Calculated properties

At the DFT-PBEsol level, orthorhombic B3Sb2As [No. 44] ((001) biaxial strain, ε = +0.75%) shows a longest distance from B to its first shell of neighbours of 2.277 Å and a strain normal to the (001) plane of -0.460 %. At the SevenNet-l3i5 (machine-learned potential) level, InAl4N5 [R-3m] shows a shear modulus (Hill average) of 129.6 GPa, a Young's modulus (Hill average) of 333.2 GPa, an elastic constant C11 of 456.0 GPa, an elastic constant C12 of 172.5 GPa, an elastic constant C13 of 125.9 GPa and an elastic constant C33 of 578.7 GPa. According to SCAN, trigonal W2MoS9 [No. 164] has a density of states within about 0.4 eV of the Fermi level of 0.611 states/eV per atom. At the PET-OMat-S (machine-learned potential) level, CuAu-ordered In0.5Ga0.5Sb [No. 115] (uniaxial strain ∥ [100]: +1.6%) shows a lowest optical phonon at the zone centre (negative if imaginary) of 40.01 cm⁻¹. At the DFT-PBE level, rhombohedral ordered Zn0.5Hg0.5S0.5Te0.5 [No. 160] shows a bulk modulus of 46 GPa. At the DFT-PBE level, WSnO4 [Pnna] shows a hole mass (harmonic mean over directions) of 1.858 m_e. In the lab, SiO2 (P3221) shows a volume of 12.56 Å³/atom (diffraction). At the DFT-PBEsol level, tetragonal SiO2 (silicon dioxide) [No. 141] shows a volume of 8.8 Å³ per atom. Measurements on BaPSe3 (P21/c) find a volume of 28.68 Å³/atom (diffraction). According to PET-OMat-S (machine-learned potential), monoclinic BaPSe3 [No. 14] has a volume of 30.4 Å³ per atom.